ordered Cd₀.₅Zn₀.₅O [Pmc2₁, orthorhombic], (010)-oriented surface, 18.0 Å thick layer by DFT (PBEsol) -> mean distance to the nearest neighbour 2.011 Å, distance between the film's outermost nuclei 15.86 Å, shortest distance between two atoms 1.942 Å
IrSn₂ [Fm-3m, cubic], (110)-oriented surface, 11.2 Å thick layer by DFT-LDA -> work function 4.81 eV
ordered KBr₀.₇₅Cl₀.₂₅ [Pm-3m, cubic] by DFT (PBEsol) -> static permittivity 5.7
ordered In₀.₅Ga₀.₅Se [R3m, rhombohedral] by optB88-vdW (remark: doubtful: it includes the strain energy of another functional's geometry) -> energy of formation -0.55 eV/atom
SnSiGe₂O₈ [P2, monoclinic] by DFT (PBEsol) -> static permittivity 14.5
Sc4Y3N7 [C2/m], neutral F interstitial, 42-atom cell, from the pure elements by DFT-LDA (remark: doubtful: it includes the strain energy of another functional's geometry) -> defect formation energy -1.61 eV
ordered Sc₀.₇₅In₀.₂₅N [Pmmm, orthorhombic], neutral scandium vacancy (site 2 of 2), 32-atom cell, μi = μi(pure element) by DFT-LDA -> defect formation energy 9.63 eV
SbGaSe₂Te [R3m, rhombohedral], bismuth substituting for antimony, 1/7 substitution by PBE+D3(BJ) -> lattice constant a 3.934 Å, lattice constant c 28.13 Å, mean distance from the doped site to its 6 nearest neighbours 3.001 Å, change in volume per atom 0.535 %
GaAl₅ [C2/m, monoclinic], neutral antisite aluminum on the gallium sublattice, 36-site supercell by DFT-LDA -> density of states within about 0.4 eV of the Fermi level 0.407 states/eV per atom
Na₃VO₄ [I-42m, tetragonal], (100)-oriented surface, 12.5 Å thick layer by DFT (PBEsol) -> ionization energy 5.42 eV
ordered Hf₀.₂Zr₀.₈N [I4/m, tetragonal], neutral nitrogen interstitial, 30-atom cell, μi = μi(pure element) by MACE-MPA-0 (machine-learned potential) -> defect formation energy 3.27 eV
antiperovskite Ca₃SnO [Pm-3m, cubic], hydrogen substituting for oxygen, 1/7 substitution by PBE+D3(BJ) (remark: doubtful: it includes the strain energy of another functional's geometry) -> substitution energy 6.13 eV
Y2ScAlO6 [P-6m2], neutral Li interstitial, 30-atom cell, from the pure elements by DFT (PBEsol) -> defect formation energy 1.21 eV
ordered MgCl₁.₅Br₀.₅ [P-6m2, hexagonal] by revTPSS (remark: doubtful) -> hole mass (harmonic mean over directions) 3.158 m_e
K₂PdCl₄ [P4/mmm, tetragonal], neutral chlorine vacancy, 28-site supercell by DFT (PBEsol) -> calculated widest gap near the Fermi level 1.634 eV, calculated gap between filled and empty levels 0.448 eV; vs experiment: undoped K2PdCl4 (P4/mmm): optical gap = 1.83 eV (single crystal, 8 K, optical absorption)
CoNiSi₄ [I4₁/amd, tetragonal], (110)-oriented surface, 7.6 Å thick layer by DFT (r2SCAN) (remark: doubtful: it includes the strain energy of another functional's geometry) -> surface energy 1.76 J/m2
TaVNb₄N₆ [P-62m, hexagonal] by DFT (r2SCAN) -> energy of formation -1.35 eV/atom
low cristobalite (SiO₂), neutral hydrogen at an interstitial site, 24-site supercell by DFT (PBEsol) -> calculated widest gap near the Fermi level 3.287 eV, calculated gap between filled and empty levels 3.287 eV; vs experiment: undoped SiO2 (phase not stated): band gap = 9.0 eV (indirect)
K5Cl3Br2 [C2/m], neutral Br-on-Cl antisite (site 2 of 2), 30-atom cell, from the pure elements by PBE+D3(BJ) (remark: doubtful: it includes the strain energy of another functional's geometry) -> defect formation energy 0.25 eV
ordered K₀.₅Rb₀.₅Au [Fm-3m, cubic], neutral gold vacancy, 32-site supercell by PBE+D3 (remark: doubtful) -> net spin moment of the cell 0.149 μB, largest spin moment on one atom 0.012 μB
antifluorite Li2Se [Fm-3m], neutral Se vacancy, 48-atom cell, Se-rich by DFT (r2SCAN) (remark: doubtful: it includes the strain energy of another functional's geometry) -> defect formation energy 5.10 eV
cubic ZrOS by SevenNet-0+D3(BJ) (machine-learned potential) -> volume 15.6 Å³/atom; vs experiment: volume = 15.40 Å³/atom (diffraction)
face-centered cubic Hf, neutral hafnium interstitial, 27-site supercell by DFT (PBEsol) -> density of states within about 0.4 eV of the Fermi level 1.210 states/eV per atom
Mg₂CdZnO₄ [P4mm, tetragonal], (110)-oriented surface, 4.4 Å thick layer by DFT (PBEsol) -> surface energy 0.74 J/m2
α-Ga₂O₃ [R-3c, rhombohedral], (0001)-oriented surface, 6.7 Å thick layer by DFT (r2SCAN) -> ionization energy 7.25 eV
In3GaN4 [R3m], (11-20) surface, 3.4 Å film by hybrid DFT (HSE06) -> calculated band gap 2.21 eV
Sc₃P₂ [P4/m, tetragonal] by DFT (PBEsol) (remark: doubtful: it includes the strain energy of another functional's geometry) -> energy of formation -1.30 eV/atom
Si₃C [R3m, rhombohedral], (11-20)-oriented surface, 8.2 Å thick layer by PET-OMat-S (machine-learned potential) -> surface energy 0.87 J/m2
NaPd₃ [I4/mmm, tetragonal] by DFT (PBEsol) -> volume 15.3 Å³/atom
Th [Fm-3m], (110) surface, 8.8 Å film by DFT (r2SCAN) -> density of states within about 0.2 eV of the Fermi level 1.396 states/eV per atom
LiAgTaNbO₆ [C2, monoclinic] by HSE06@PBE -> calculated widest gap near the Fermi level 4.335 eV, calculated gap between filled and empty levels 4.335 eV
NiSb2 [Pnnm], (010) surface, 9.4 Å film by PET-OMat-S (machine-learned potential) -> surface energy 0.71 J/m2